[HSE06] cubic aluminum monophosphide, (110)-plane biaxial strain: -0.5%: calculated energy band gap = 2.27 eV [measured: unstrained AlP (F-43m): band gap 2.5 eV]
[PBEsol+D3] AlGaSrS4 in P4/nbm, #125, keeping the SrGaAlSe4 lattice: calculated energy band gap = 2.17 eV
[GW (G₀W₀@HSE06)] palmierite-type Nb2Ba3O8: calculated energy band gap = 6.51 eV
[HSE06] SnAu2BaSe4 in I222, #23: calculated energy band gap = 1.43 eV
[mBJ] InY2RbS4 in P-6m2, #187, (11-20)-plane biaxial strain: +2%: calculated energy band gap = 2.37 eV
[HISS] Al2PdCuTi2 in C2/m, #12, keeping the Zr2CuPdAl2 lattice: calculated energy band gap = 0.00 eV
[HSE06] Fe2Sr2OSe2F2 in I4/mmm, #139, under 8 GPa (remark: doubtful): calculated energy band gap = 1.30 eV
[WC] PtTa7 in I4/mmm, #139, -1.5% strain applied along the [100] axis: calculated energy band gap = 0.00 eV
[B1WC] ordered In0.8Al0.2N in Imm2, #44: calculated energy band gap = 0.99 eV
[revPBE0] In2GeS in I-42d, #122: calculated energy band gap = 1.18 eV
[r2SCAN+rVV10] SnCuRhMg in F-43m, #216: calculated energy band gap = 0.00 eV
[HSE06] AlGa4As3N2 in C2, #5: calculated energy band gap = 1.26 eV
[TASK] Al2B3N5 in R3m, #160, under 20 GPa: calculated energy band gap = 3.75 eV
[HSE06] W2OF8 in C2/m, #12, (001)-plane biaxial strain: +2.4%: calculated energy band gap = 1.09 eV
[HSE06] AlNb3C2N2 in P3m1, #156: calculated energy band gap = 0.00 eV
[HSE06] ordered In0.25Al0.75P0.75Sb0.25 in P3m1, #156: calculated energy band gap = 1.05 eV
[HISS] Ag8ScZr in P4/m, #83: calculated energy band gap = 0.00 eV
[HSE06] HgPb4S2Se3 in R3m, #160: calculated energy band gap = 1.27 eV
[rMS-RPBEl] rosiaite-type manganese(II) antimonate: calculated energy band gap = 0.64 eV [measured: MnSb2O6 (P321): band gap 1.78 eV (nanostructure, photoacoustic spectroscopy)]
[PBEsol] ordered CsCuClI0.5Br0.5 in Amm2, #38, +4.5% strain applied along the [001] axis: calculated energy band gap = 1.70 eV
[LDA] Fe4Mo in Fmmm, #69: calculated energy band gap = 0.00 eV
[LDA (VWN)] ordered In0.25Ga0.25Al0.5N in I-4, #82, (001)-plane biaxial strain: +3%: calculated energy band gap = 1.86 eV
[optB88-vdW] Al2B3As3Sb2 in Imm2, #44, under 16 GPa: calculated energy band gap = 0.00 eV
[HSEsol+SOC] ordered In0.75Ga0.25P0.25As0.75 in R3m, #160: calculated energy band gap = 0.15 eV
[WC] ZnNa2SiS2Se2 in Fmm2, #42, (010)-plane biaxial strain: +1.2%: calculated energy band gap = 0.97 eV
[PBEsol] Zn2HfO4 in Cmmm: calculated energy band gap = 2.17 eV
[HSE06] CuPtSbS2 in Cmc21, #36 (remark: doubtful): calculated energy band gap = 0.51 eV
[HISS+SOC] AuCs3I2 in I4/mmm, #139: calculated energy band gap = 3.35 eV
[HSE06] SbSeO in I4/mmm, #139: calculated energy band gap = 0.50 eV
[HISS] Zn2AgZr3 in P4/mmm, #123: calculated energy band gap = 0.00 eV
[HISS] SnInAg in Amm2, #38: calculated energy band gap = 0.00 eV
[r2SCAN+D3(BJ)-ATM] Ga4MgO7 in C2/c, #15, under 1.5 GPa: calculated energy band gap = 3.41 eV